Formula & Space group & observed & Theory & Remark & Result \\
\hline
NaC6O2Br4 & P21/c & - & r2SCAN+rVV10 & - & bulk over shear modulus 1.61; longitudinal sound speed 3.16 km/s; transverse sound speed 1.84 km/s; mean sound speed 2.04 km/s; Debye temperature 234 K; minimum lattice thermal conductivity 0.57 W/(m K) \\
tetragonal Al$_{5}$Ni$_{4}$Ru & P4/mmm & - & r2SCAN meta-GGA & - & width of hyperbolic range 0.00 eV; mean interband ε2 from 800 to 2500 nm 30 \\
monoclinic F$_{7}$GeLi$_{3}$ & Cm & - & r2SCAN meta-GGA & - & mean Bader charge (Li) 0.92 e; mean Bader charge (Ge) 2.82 e; mean Bader charge (F) -0.80 e \\
Sr2(CN2)ICl & Cm & - & r2SCAN meta-GGA & - & mean electron mass 0.48 electron masses \\
rhombohedral nickel bromide & R-3m & ordered moment 2 μB (for Ni) & HSE06 hybrid DFT & - & sizes of the largest moments within atomic spheres (Ni) 1.64 μB; sizes of the largest moments within atomic spheres (Br) 0.14 μB \\
orthorhombic Ca$_{2}$N$_{3}$V & Cmce & - & r2SCAN meta-GGA & - & nearest neighbours (V–N) 1.75 Å; nearest neighbours (Ca–N) 2.41 Å \\
cubic CuPd$_{2}$Sb & Fm-3m & - & r2SCAN meta-GGA & - & wavelength (dip in reflectance) 650 nm; reflectance (dip in reflectance) 39 % \\
Ni2Pt3 & P-1 & - & r2SCAN meta-GGA & metallic, and in good metals electrons carry most of the heat & bulk over shear modulus 2.79; longitudinal sound speed 4.43 km/s; transverse sound speed 2.18 km/s; mean sound speed 2.45 km/s; Debye temperature 305 K; minimum lattice thermal conductivity 0.86 W/(m K) \\